Simulation summary

Formula; Space group; System; experiment; Functional; Result
D019 YAl3; P63/mmc; -; formation enthalpy = -186 kJ/mol (give or take 0.019, at 298 K, by high-temperature Calvet calorimetry); vdW-DF-cx; formation energy -0.46 eV/atom
ordered Si2.5Ge1.5C; R3m; at a pressure of 4 GPa; -; HSE12s; volume 15.9 Å³/atom